DFT results

TiNiSb (F-43m) by r2SCAN+rVV10 -> total magnetic moment per atom 0.00 μ_B/atom
Ag2MoO4 (Fd-3m) by HSE06 -> computed Eg 3.59 eV; vs experiment: optical gap = 3.38 eV (the highest of five samples, the lowest being 3.30 eV, at an unstated temperature, by diffuse reflectance, on a powder)
threefold-coordinated oxygen vacancy adjacent to La in polar HfO₂ at Δμ(O) = −3 eV by r2SCAN (Freysoldt) (remark: Fermi level 2 eV below the conduction edge) -> formation energy E_f 2.76 eV
cubic bismuth rhodium sulfide BiRhS (#198), (100) face by r2SCAN+rVV10 -> valence band maximum below the vacuum level 4.69 eV
LuSc3N4 (R-3m), (01-18) surface by r²SCAN -> valence band maximum below the vacuum level 3.52 eV
orthorhombic RbGeI₃ (#33) by r2SCAN+rVV10 -> volume 40.6 Å3/atom; vs experiment: RbGeI3 (Pm-3m): volume = 43.07 Å³/atom (diffraction)
Os(substrate)/Co₂/Re₁/Ag₁ strained by +0.5% by PBEsol -> combined strain energy of the magnetic and cap layers 1.58 J m⁻²
InSnO3F (P42/m) by r²SCAN -> total magnetic moment per atom 0.00 μ_B/atom
tetragonal intermetallic SrCu₄Sn₂ (#140) by PBE -> ρ_calc 7.20 g/cc, formation energy with respect to competing phases 30 meV atom⁻¹, cohesive energy Ec 3.37 eV/atom, density of states at the Fermi energy 0.31 per eV per atom
hexagonal lanthanum thorium silicide La₂Th₅Si₁₂ (#191), (0001) face by r2SCAN+rVV10 -> E_surf 0.56 J m⁻²
hexagonal intermetallic TcRh (#187) by r2SCAN+rVV10 -> volume 13.7 Å3/atom
orthorhombic NbPSe (#71) by r2SCAN+rVV10 -> volume 17.4 Å3/atom; vs experiment: volume = 17.15 Å³/atom (diffraction)
trigonal sodium titanium chloride Na₂TiCl₆ (#162) by r2SCAN+rVV10 -> computed direct band gap 2.45 eV
Mg3TeO6 (R3) by r²SCAN -> volume 10.6 Å3/atom
orthorhombic thallium chloride TlCl₃ (#58) by r2SCAN+rVV10 -> total magnetic moment per atom 0.00 μ_B/atom
0.067% Zr-doped Cu with 120 nm grains and Σ5(310) GBs by PBE activation and segregation energies in a Korhonen-type stress, solute and void model -> base-10 logarithm of the lifetime in hours 4.57